Simulation summary

r²SCAN+rVV10 run on Ta₂NiGe (space group P2₁/m, No. 11) finished: volume per atom = 15.2 Å^3/atom
PBEsol run on LaCuRuGe₂ (space group F222, No. 22) finished: volume per atom = 18.0 Å^3/atom
PBEsol run on BaIrSbO₆ (space group P312, No. 149) finished: volume per atom = 15.5 Å^3/atom
GFN1-xTB (tight binding) run on ordered WS₁.₅Se₀.₅ (space group P2/m, No. 10) (remark: doubtful: it relaxed to a cell whose proportions differ from the given one's by over 8%) finished: volume per atom = 17.5 Å^3/atom
PBEsol run on Ti4FeNi (space group P4/mmm) finished: volume per atom = 13.9 Å^3/atom
r2SCAN run on Hf₃TiCrN₄ (space group Cm, No. 8) finished: volume per atom = 11.8 Å^3/atom
PET-OMAD-S (machine-learned potential) run on HfSeH₂ (space group R3m, No. 160) finished: volume per atom = 11.6 Å^3/atom
MACE-MPA-0 (machine-learned potential) run on Pt₃In₈Ga (space group Pm-3m, No. 221) finished: volume per atom = 23.1 Å^3/atom
r²SCAN50 run on ferroelectric LiTaO₃ finished: volume per atom = 10.2 Å^3/atom [expt.: volume = 10.57 Å³/atom (293 K, diffraction)]
PET-MAD-S 1.6 (machine-learned potential) run on Sc3Au3Zn2Sn (space group Amm2) finished: volume per atom = 18.8 Å^3/atom
WC run on Cu2ZnGeS2Se2 (space group Pmn21) finished: volume per atom = 20.3 Å^3/atom
LDA run on Na2CdBr2Cl2 (space group Cmmm) finished: volume per atom = 24.4 Å^3/atom
PET-OMat-S (machine-learned potential) run on InAl3P4 (space group Cm) finished: volume per atom = 22.1 Å^3/atom
r2SCAN run on TiTaNb₂C₃ (space group R3m, No. 160) finished: volume per atom = 12.1 Å^3/atom
EAM (force field) run on Fe₄Pt₃Co (space group P-1, No. 2) finished: volume per atom = 12.4 Å^3/atom
PBEsol run on Zr₅RuCo₄ (space group P4/mmm, No. 123) finished: volume per atom = 15.7 Å^3/atom
LDA run on Sn3TeSe3 (space group P21/m) finished: volume per atom = 28.5 Å^3/atom
PBEsol run on CoSb2-type RhP₂ finished: volume per atom = 14.9 Å^3/atom
PET-OMAD-S (machine-learned potential) run on RuCu₅ (space group C2/m, No. 12) finished: volume per atom = 11.8 Å^3/atom
r2SCAN run on FeNiPt (space group Cmcm, No. 63) finished: volume per atom = 12.8 Å^3/atom
MACE-MPA-0 (machine-learned potential) run on Ba₆Pd₂Zn (space group P-31m, No. 162) finished: volume per atom = 48.6 Å^3/atom
CHGNet 0.3.0 (machine-learned potential) run on NiFe (space group P4/nmm, No. 129) finished: volume per atom = 11.1 Å^3/atom [expt.: NiFe (P4/mmm): volume = 11.49 Å³/atom (diffraction)]
PET-OMAD-S (machine-learned potential) run on IrIn₃ (space group Cmcm, No. 63) finished: volume per atom = 20.5 Å^3/atom
PBEsol run on Sr₃Au₂Zn₂As₄ (space group C2/m, No. 12) finished: volume per atom = 23.4 Å^3/atom
r²SCAN+rVV10 run on NaScS₂ (space group R-3m, No. 166) finished: volume per atom = 19.8 Å^3/atom
r2SCAN run on HfTiGaSi₂ (space group Cm, No. 8) finished: volume per atom = 15.9 Å^3/atom
r2SCAN run on Mg₄La₃ (space group I4/mmm, No. 139) finished: volume per atom = 29.3 Å^3/atom
rVV10 run on NbSnTeS₂Se (space group Cm, No. 8) finished: volume per atom = 27.2 Å^3/atom
PET-OMat-S (machine-learned potential) run on ThPt2 (space group I4/mmm) finished: volume per atom = 21.4 Å^3/atom
r2SCAN run on Ba₂MnNiAs₂N (space group P1, No. 1) (remark: doubtful) finished: volume per atom = 22.0 Å^3/atom
r2SCAN run on Ba₆Au₃AsP₂ (space group Immm, No. 71) finished: volume per atom = 30.9 Å^3/atom
r2SCAN run on GaAl2N2P (space group P3m1) finished: volume per atom = 13.7 Å^3/atom